We ran PBE on NiRh<sub>2</sub>Sn [Fm-3m, no. 225] and found that its volume is 14.9 Å³/atom. In the lab, NiRh2Sn (Fm-3m) shows a volume of 14.44 Å³/atom (diffraction). When O<sub>3</sub>ScTi [R3c, no. 161] is calculated with SevenNet-l3i5 (machine-learned potential), the elastic constant C44 is 62.55 GPa. When NiO<sub>2</sub>Sr [Cmcm, no. 63] (nonmagnetic calculation) is calculated with PBEsol (remark: doubtful), the density of states within about 0.4 eV of the Fermi level is 0.460 states/eV per atom. When Lu2Bi2AsCl [P3m1] (at 2 GPa) is calculated with r2SCAN+D3(BJ), the change in volume is -5.046 %.